monoclinic intermetallic Mg8RhAu3 (C2/m, monoclinic); PET-MAD-S 1.6 (machine-learned potential); V/N 18.0 Å3/atom
rhombohedral B2BaGa2O7 (R32, rhombohedral); PBEsol; V/N 15.6 Å3/atom [experiment: B2BaGa2O7 (Cmcm): volume = 12.36 Å³/atom (diffraction)]